PBEsol+D3 gives cubic BAs (+3% uniaxial strain along [001]) a volume of 14.0 Å³/atom. In experiments on unstrained BAs (F-43m), the volume is 13.63 Å³/atom (diffraction). r²SCAN gives Ba2BiTaO6 in #12 (+2% uniaxial strain along [001], other dimensions held) a lowest optical phonon at the zone centre (negative if imaginary) of 36.83 cm⁻¹, a mean electronic relative permittivity of 5.155 and a long-wavelength refractive index (mean over directions) of 2.270. GGA-PBEsol predicts that Cd2BiSbO6 in #148 has a bulk modulus of 140 GPa. DD-r2SCANH predicts that H4NI in #129 has a calculated band gap of 6.15 eV. GGA-PBEsol gives Sn4SiGe3 in #8 a highest zone-centre vibration of the computed cell of 350.2 cm⁻¹ and an energy of mixing from SnGe and SnSi in the P-6m2 structure of 2.691 meV/atom. DFT-LDA predicts that HfS3 in #11 (+4.5% uniaxial strain along [010]) (remark: without LO-TO splitting) has a top optical phonon of 496 cm-1. Experimentally, unstrained HfS3 (P21/m) has a highest zone-centre phonon of 524 cm⁻¹ (298 K, Ag mode, Raman). mBEEF predicts that La2AuGe in Fm-3m (on the lattice of La2ZnGe) has a density of states within about 0.2 eV of the Fermi level of 1.229 states/eV per atom and a mean Fermi velocity of 2.532 10⁵ m/s. r²SCAN predicts that SrLa2Se3 in P-3m1 has a volume of 29.2 Å³/atom. rev-vdW-DF2 gives Zr2ZnN in #63 (remark: doubtful: it includes the strain energy of another functional's geometry) an energy of formation of -1.19 eV/atom. MS2 gives MgNi in #123 an energy of formation of -0.07 eV/atom. B3PW91 gives CsK2InCl6 in #146 a calculated smallest direct gap of 5.612 eV. r²SCAN predicts that MgZr3N4 in #139 has a resistivity from phonons at 300 K (in the basal plane) of 17.72 μΩ cm, a resistivity from phonons at 300 K (along c) of 36.03 μΩ cm, an electron-phonon coupling constant λ of 0.590 and an electrons' mean free path at 300 K of 6.241 nm. r²SCAN predicts that B4 MgO has a density of 2.853 g/cm³, a mean distance to the nearest neighbour of 1.968 Å, a lattice constant a of 3.285 Å, a lattice constant c of 5.022 Å and a mean distance from Mg to its 4 nearest neighbours of 1.972 Å. Experiment gives MgO (periclase, Fm-3m) a density of 3.58 g/cm³ (298 K). PET-OMAD-S (machine-learned potential) gives HfZn3 in #221 a volume of 15.9 Å³/atom. rVV10 predicts that HfPt2Se5Te in #8 (remark: doubtful: the gap is so narrow that the bands may be inverted) has a mean electron mass of 0.51 m_e. DFT-LDA predicts that PdGa in #221 has a density of states within about 0.4 eV of the Fermi level of 0.346 states/eV per atom. GGA-PBEsol gives AgCu in R-3m (on the lattice of PtCu) a resistivity from phonons at 300 K (in the basal plane) of 1.897 μΩ cm, a resistivity from phonons at 300 K (along c) of 2.160 μΩ cm, an electron-phonon coupling constant λ of 0.144 and an electrons' mean free path at 300 K of 38.97 nm. GGA-PBEsol predicts that La6Cd3In in #25 has an energy of formation of -0.25 eV/atom. r²SCAN gives NaLiAg2HfS4 in #111 (+1% biaxial strain in the (001) plane) a volume of 25.2 Å³/atom. HSE predicts that Ta2AsP in #26 has a density of states within about 0.2 eV of the Fermi level of 0.280 states/eV per atom. Tersoff (force field) gives GeSi3 in #9 (+1.5% uniaxial strain along [100]) an energy relative to the unstrained cell of 1.475 meV/atom and a uniaxial stress, positive in tension of 1.674 GPa. r²SCAN predicts that Rb2SrCd2S4 in #12 (-2% biaxial strain in the (001) plane) (remark: without LO-TO splitting) has a top optical phonon of 302 cm-1. r2SCAN+rVV10 predicts that MgZnO2 in #166 (+5.4% shear strain between [0001] and [11-20]) has a calculated band gap of 3.27 eV. When MgZnO2 (alloy, P63mc) is measured, the band gap is 4.5 eV (film). MACE-MPA-0 (machine-learned potential) predicts that Sc3TiSn2N2 in #156 has a volume of 16.5 Å³/atom. HSE gives MgY2SnN4 in #121 an elastic Debye temperature of 372.7 K. BEEF-vdW predicts that LaPdMnGe2 in I-4m2 (at 10 GPa) has a volume of 18.1 Å³/atom. BEEF-vdW predicts that Mg3PCl3 in #221 has a lowest optical phonon at the zone centre (negative if imaginary) of 45.11 cm⁻¹. MACE-MPA-0 (machine-learned potential) predicts that Y2RuNiZn in #44 has an energy of formation of -0.43 eV/atom. r²SCAN gives Cs2H6GeO6 in #148 a lowest optical phonon at the zone centre (negative if imaginary) of 59.68 cm⁻¹, a mean electronic relative permittivity of 2.564, a long-wavelength refractive index (mean over directions) of 1.601 and a birefringence (extraordinary less ordinary index) of 0.014. SevenNet-0 (machine-learned potential) predicts that Na2BiInSe4 in #10 has a volume of 26.4 Å³/atom. rVV10 predicts that C4N6 in Cmce (at 6 GPa) has a lowest optical phonon at the zone centre (negative if imaginary) of 89.56 cm⁻¹. r²SCAN gives Cd3HgSb4P4 in #160 a highest zone-centre vibration of the computed cell of 255.2 cm⁻¹.